When the (100) facet of MgSiO3 (C2/m, no. 12) (thickness t = 20.8 Å) is calculated with PBE, the surface energy per unit area is 0.92 J/m^2.
We ran PET-OMat-S (machine-learned potential) on InGaAlAs3 (Pm) and found that its bulk modulus B_0 is 57 GPa.
When a nitrogen-on-oxygen substitution (2-fold site) in TiO2 (Pnma, no. 62) (sublattice concentration 1/16) is calculated with PBEsol, the computed maximum bandgap in the neighbourhood of the Fermi energy is 1.285 eV and the computed HOMO-LUMO energy gap ΔE_HL is 0.383 eV. As measured, undoped TiO2 (I41/amd) has an optical gap of 3.2 eV (the edge, not the first allowed direct transition, at room temperature, by optical absorption).
When InBP2 (R3m, no. 160) is calculated with RPBE (remark: doubtful: the gap is so narrow that the bands may be crossed or inverted), the computed band gap E_g is 0.09 eV.
When Cd2SeTe (Pmn21, no. 31) is calculated with LDA (remark: doubtful: it includes the strain energy of another functional's geometry), the enthalpy of formation is -0.41 eV atom⁻¹.
When the (100) surface of MnP-type NiSi (Pnma) (5.1 Å film) is calculated with PBEsol (remark: doubtful), the mean density of states in a window of roughly ±0.2 eV centred on E_F is 0.731 states/eV per atom.
We ran HSE06 on a freestanding sheet of MgSnBr6 and found that its computed band gap E_g is 3.13 eV.
We ran HSE06@PBE on the (11-20) surface of In2PAs (P3m1) (4.2 Å film) and found that its computed minimum direct energy gap is 2.484 eV.
When the (001) facet of wolframite-type ScTaO4 (thickness t = 10.1 Å) is calculated with WC, the computed band gap E_g is 3.35 eV.
When the (110) facet of TaCoSb (F-43m, no. 216) (thickness t = 4.2 Å) is calculated with PBE, the surface energy per unit area is 1.29 J/m^2.
When SrCo2P2 (I4/mmm, no. 139) is calculated with PBE, the mean density of states in a window of roughly ±0.4 eV centred on E_F is 0.697 states/eV per atom, the spin polarisation near the Fermi level is 17.41 % and the maximum local spin moment is 0.350 μ_B.
When a lutetium-on-thorium substitution in ThPt2 (Fd-3m, no. 227) (sublattice concentration 1/8) is calculated with r2SCAN+SOC (remark: doubtful: it includes the strain energy of another functional's geometry), the substitution energy E_sub is -0.54 eV.
When the (100) facet of Ag2CoSn (P4/nmm, no. 129) (thickness t = 8.2 Å) is calculated with PBEsol, the surface energy per unit area is 1.32 J/m^2.
We ran HSE06@PBE on a sulfur-on-tellurium substitution in wurtzite MgTe (sublattice concentration 1/18) and found that its computed maximum bandgap in the neighbourhood of the Fermi energy is 3.177 eV and its computed HOMO-LUMO energy gap ΔE_HL is 3.177 eV. Measurements on undoped MgTe (β, wurtzite, P63mc) find a band gap of 3.49 eV (direct).
When the (110) facet of CaYAsS (P4/mmm, no. 123) (thickness t = 5.7 Å) is calculated with revPBE, the EA is 3.29 eV.
We ran rev-vdW-DF2 on PtCu2 (I4/mmm, no. 139) (remark: doubtful: it includes the strain energy of another functional's geometry) and found that its enthalpy of formation is -0.10 eV atom⁻¹.
We ran PET-OMat-S+D3(BJ) (machine-learned potential) on YTaCl8 (P2) and found that its enthalpy of formation is -1.96 eV atom⁻¹.
We ran PBE on a gallium-on-germanium substitution in Mn3Ge (P63/mmc, no. 194) (sublattice concentration 1/6) (remark: doubtful) and found that its mean density of states in a window of roughly ±0.4 eV centred on E_F is 1.109 states/eV per atom, its spin polarisation near the Fermi level is 24.40 %, its total magnetization of the cell is 28.68 μ_B and its maximum local spin moment is 1.624 μ_B.
We ran LDA on Pb2Sn2SeS3 (Fmm2, no. 42) and found that its mean atomic volume is 24.8 Å³ per atom.
When a phosphorus-on-silicon substitution in SiGe3 (P-4m2, no. 115) (sublattice concentration 1/8) is calculated with MACE-MPA-0 (machine-learned potential), the substitution energy E_sub is -0.06 eV.
When In5Sb4Bi (R3m) is calculated with PBEsol, the lattice parameter along the a axis is 4.644 angstrom, the c is 56.73 angstrom, the density ρ is 5.973 g cm⁻³, the mean nearest-neighbour (NN) spacing is 2.832 angstrom and the shortest nearest-neighbor distance is 2.824 angstrom.
When an arsenic-on-oxygen substitution (next to 1 S) in a sheet of HfZrSeS3O2 (-2% in-plane biaxial strain, 25% As doping) is calculated with r2SCAN (remark: doubtful), the electron work function is 5.23 eV.
We ran r2SCAN on a niobium-on-titanium substitution (site 3 of 3) in Ti3Ta3Al2C4 (P3m1, no. 156) (sublattice concentration 1/12) and found that its mean density of states in a window of roughly ±0.4 eV centred on E_F is 0.328 states/eV per atom.
When a neutral missing hafnium atom (next to 2 C and 4 N) in Hf4CN3 (Pm-3m, no. 221) (32-atom host supercell, chemical potentials taken from the elemental phases) is calculated with PBEsol (remark: doubtful), the formation energy is 4.25 eV.
We ran PW91 on a film with its surfaces parallel to the (001) planes of GaAl2 (around 9 Å thick, {111} surface in the parent cubic setting, substitutional Sn on the outermost Al sites) and found that its mean density of states in a window of roughly ±0.2 eV centred on E_F is 0.513 states/eV per atom.
We ran HSE06+D3(BJ) on a neutral missing tin atom (site 3 of 4) in Sn4Si3GeO16 (Imm2, no. 44) (24-atom host supercell) and found that its computed maximum bandgap in the neighbourhood of the Fermi energy is 1.405 eV, its computed HOMO-LUMO energy gap ΔE_HL is 0.315 eV, its total magnetization of the cell is 4 μ_B and its maximum local spin moment is 0.664 μ_B.
When the (110) facet of Y2Sc2InN5 (I4mm, no. 107) (thickness t = 7.0 Å) is calculated with PBEsol, the mean nearest-neighbour (NN) spacing is 2.227 angstrom, the film thickness measured between the outermost atomic centers is 4.765 angstrom and the shortest nearest-neighbor distance is 2.125 angstrom.
We ran PBE+D3(BJ) on 3R-TaS2 (R3m) and found that its lattice parameter along the a axis is 3.300 angstrom, its c is 17.85 angstrom, its density ρ is 7.253 g cm⁻³, its mean nearest-neighbour (NN) spacing is 2.468 angstrom and its average spacing between neighboring layers is 5.949 angstrom. Experiment gives it a = 3.32, c = 17.94 Å (3-layer polytype, powder X-ray diffraction). Experiment gives TaS2 (phase not stated) a density of 6.86 g/cm³.
We ran SevenNet-l3i5 (machine-learned potential) on the (11-20) facet of InGaZnO4 (R3m, no. 160) (thickness t = 6.7 Å) and found that its surface energy per unit area is 0.93 J/m^2.
We ran HSE06 on the (010) facet of InAl2P3 (Imm2, no. 44) (thickness t = 5.9 Å) and found that its computed minimum direct energy gap is 1.370 eV.
We ran PBEsol on the (001) surface of Si2C3 (C2/m) (16.9 Å film) and found that its mean nearest-neighbour (NN) spacing is 1.686 angstrom, its film thickness measured between the outermost atomic centers is 16.98 angstrom and its shortest nearest-neighbor distance is 1.362 angstrom.
We ran PBE+D3 on a tin-on-bismuth substitution (next to 6 Se) in laitakarite (Bi4Se3) (sublattice concentration 1/16) and found that its substitution energy E_sub is -0.21 eV.